Calculated properties

| crystal | symmetry | system | method | calculated smallest valence-to-conduction band gap at the same k-point [eV] | observed |
|---|---|---|---|---|---|
| SiCO4 | Cmmm | external pressure of 3 GPa | mBJ | 3.330 | - |
| cubic ZrO2 | Fm-3m | - | DFT (LDA) | 3.841 | ZrO2 (monoclinic, P21/c): smallest direct gap 5.3 eV (electron energy loss spectroscopy) |
| ScCuS2 | P3m1 | [0001] axis strained by -2.4%, remaining dimensions unchanged | PBEsol0 | 3.316 | unstrained ScCuS2 (P3m1): smallest direct gap 2.3 eV (optical absorption) |
| ordered Mg0.5Hg0.5Se | R3m | - | GW (G0W0 from PBE) | 0.924 | - |
| Li2PNbS6 | R3 | - | PBE0@PBE | 2.318 | - |
| MgSnGe2N4 | Cm | external pressure of 10 GPa | mBJ | 2.123 | - |
| hexagonal InGaO3 | P63/mmc | +1% uniaxial strain along [0001] | HSE06@PBE | 3.332 | unstrained InGaO3 (β-Ga2O3 type, C2/m): band gap 3.3 eV (approximate) |
| HfZr2TiO8 | I-42m | ε_[001] = +1.6%, uniaxial | GW (G0W0 from PBE) | 5.388 | - |
| Au3TaS2Te2 | Cmm2 | ε_biax = -0.8% in the (010) plane | DFT-r2SCAN | 1.442 | - |
| SrGe6N8 | Imm2 | - | HSE06@PBE | 4.574 | - |
| CdI2-type MgBr2 | - | +1% equibiaxial strain in (0001), other strain components zero | DFT-PBEsol | 4.124 | unstrained MgBr2 (P-3m1): band gap 8.2 eV |
| GeSSe | - | sheet, -1.5% biaxial strain in its plane | DFT-HSE06 | 1.436 | - |
| cubic SrHfO3 | Pm-3m | at 2 GPa | rSCAN | 4.675 | SrHfO3 (Pnma): band gap 6.1 eV (film, spectroscopic ellipsometry) |
| Pb2ScBiO6 | P4/mmm | - | PBE0 | 1.523 | - |
| PbAs2O6 | P-31m | at 10 GPa | DFT-HSE06 | 4.058 | - |
| Al4PAs2Sb | Pmm2 | - | DFT-r2SCAN | 1.294 | - |
| alpha-CuAlCl4 | - | ε_[001] = +1%, uniaxial | DFT-HSE06 | 4.656 | unstrained CuAlCl4 (P-42c): optical gap 4.39 eV (powder, diffuse reflectance) |
| MgCdZnO3 | Cm | -1.5% biaxial strain in the (001) plane | DFT (LDA) | 0.594 | - |
| HgZn4S3Se2 | Cm | ε_biax = +1% in the (0001) plane | HSE06@PBE | 1.151 | - |
| CdZn2SeTe2 | Cm | ε_biax = +2.4% in the (010) plane | vdW-DF2 | 0.285 | - |
| Sc2BiSbSe4Te2 | - | atomically thin sheet, +2% equibiaxial in-plane strain | DFT-PBE | 1.387 | - |
| Rb2KTaO8 | I-42m | - | HSE06@PBE | 5.732 | - |
| InAlO3 | R32 | ε_biax = +1% in the (10-10) plane | DFT-PBE | 2.829 | - |
| HfSSe | P3m1 | ε_[0001] = +4.5%, uniaxial | DFT-r2SCAN | 1.871 | - |
| Al2PSb | R3m | at 6 GPa | DFT-HSE06 | 1.258 | - |
| Mg4ZrSnO8 | P2/m | ε_biax = +3% in the (001) plane | LAK | 4.172 | - |
| BaZrO2Cl2 | P4mm | external pressure of 8 GPa | HSE06@PBE | 3.987 | - |
| rocksalt AlN | - | - | revTPSS | 5.621 | AlN (F-43m): smallest direct gap 5.93 eV (film, spectroscopic ellipsometry) |
| K2TaNbO6 | R3m | +4.5% equibiaxial strain in (0001), other strain components zero | DFT-HSE06 | 4.134 | - |
| WS2 | R3m | - | PBE+D3(BJ) | 1.927 | smallest direct gap 2.06 eV (3R, 77 K, A exciton transition energy, exciton binding not added) |
| ordered W0.5Mo0.5Si2 | P2 | - | HSE03 | 0.900 | - |
| Al4PSb2As | Pmm2 | - | GW (G0W0 from PBE) | 1.269 | - |